Calculated properties

According to r2SCAN, the (100) surface of OsPS (P21/c) has a surface energy σ of 1.03 J/m^2.

According to our DFT code (PBEsol), MoS2: monolayer MoS2 with 1 C and 1 H added, and 3 S removed, structure 858823 has a relative energy (starting structure = 0) of 0.09 eV.

At the RPBE level, a (001) slab of tetragonal CeFeGe3 (I4mm) shows a RPBE-calculated hydrogen adsorption energy ΔE_H* of -0.15 eV.

According to r2SCAN, Ir2Si (Fm-3m) has an E_form of -0.54 eV/atom.

At the r2SCAN level, orthorhombic LaMg2Pd (Cmcm) shows an E_form of -0.54 eV/atom.

According to LDA, orthorhombic ZrAsP (Pnma) has a net spin moment of 0.00 μ_B/atom.

According to r²SCAN+rVV10, trigonal KLaBe3O5 (P321) has an average volume per atom of 13.1 Å³ per atom.

At the r2SCAN level, rhombohedral SrPt3 (R-3m) shows a mass density of 14.49 g/cm^3, an energy above the lowest-energy combination of other phases of -8 meV per atom, a crystal binding energy relative to isolated atoms of 5.49 eV/atom and a DOS at the Fermi level of 0.54 per eV per atom.

According to VASP (PBEsol with hybrid band edges), CuI grown at 350 °C and anion share 1 with Li and Ag doping concentrations of 10^20.7 and 10^19.5 cm⁻³ has a log10 of the hole concentration in cm⁻³ of 19.51, an acceptor binding energy of 0.150 eV, a log₁₀ of the concentration of compensating charges in cm⁻³ of 17.95, a decimal logarithm of the solubility in atoms per cubic centimetre of 21.44 and a supersaturation in energy terms of -0.0912 eV.

At the r²SCAN+rVV10 level, hexagonal BaPdAs (P63/mmc) shows a mass density of 6.85 g/cm^3, an energy above the lowest-energy combination of other phases of -39 meV per atom, a crystal binding energy relative to isolated atoms of 4.31 eV/atom and a DOS at the Fermi level of 0.62 per eV per atom.

At the ΔSCF with PBEsol level, Ce-activated {Ca9Y3}[Sc8](Si9Al3)O48 shows a photon energy of the emitted light of 2.433 eV.

According to r2SCAN, orthorhombic SrCaTi2O6 (Pmc21) has an E_form of -3.44 eV/atom.

According to HSE06, LiBiO2 (R-3m) has a computed band gap of 2.98 eV.

According to HSE06+D3, orthorhombic Zn2HfTiN4 (Pmn21) has an energy above the lowest-energy combination of other phases of 30 meV per atom.

At the r2SCAN level, cubic NaSbF6 (Fm-3m) shows an average volume per atom of 18.1 Å³ per atom. Experimentally, it has a volume of 17.13 Å³/atom (diffraction).

At the PBE level, a (111) slab of tetragonal Hf2GaSb3 (P-4m2) shows a surface energy σ of 0.95 J/m^2.

According to r2SCAN, a (10-12) slab of hexagonal BaPdSb (P63/mmc) has a surface energy σ of 0.65 J/m^2.

At the BEEF-vdW level, tetragonal La3Ni4Si4 (I4/mmm) (compare: mixture) shows an E_f (BEEF-vdW) of -0.709 eV/atom, a BEEF-vdW ensemble spread in E_form of 0.089 eV/atom, an ensemble error estimate for the energy with respect to the mixture of competing phases of 32 meV per atom and a proportion of ensemble members predicting it to be more stable than the competing-phase mixture of 25 %.

According to VASP (RPBE), the Pt/Pd/Ir(111) surface (T = 110 °C) has a d-band center ε_d of -2.06 eV, a lowest second-layer exchange energy of 0.02 eV, a ν_M–CO (atop) of 478 1/cm, a desorption temperature of 346 K and an adsorbed CO coverage of 0.26 ML.

At the r2SCAN level, Pd6Ge2P (P3) shows a mass density of 10.19 g/cm^3, an energy above the lowest-energy combination of other phases of 9 meV per atom, a crystal binding energy relative to isolated atoms of 4.49 eV/atom and a DOS at the Fermi level of 0.18 per eV per atom.

At the r2SCAN level, hexagonal ScGaO3 (P63cm) shows an E_form of -2.97 eV/atom.

According to vdW-DF-cx, monoclinic SrGeCl4 (P2/c) has a mass density of 3.17 g/cm^3.

At the HSE06 with charged-cell correction level, 4H-SiC, doped with 10^17.5 cm⁻³ Al, grown at 1500 °C with anion share 1 shows an acceptor binding energy of 0.213 eV.

According to r²SCAN+rVV10, tetragonal Cs2Na6Pd (P-4m2) has a mass density of 1.71 g/cm^3 and a crystal binding energy relative to isolated atoms of 1.33 eV/atom.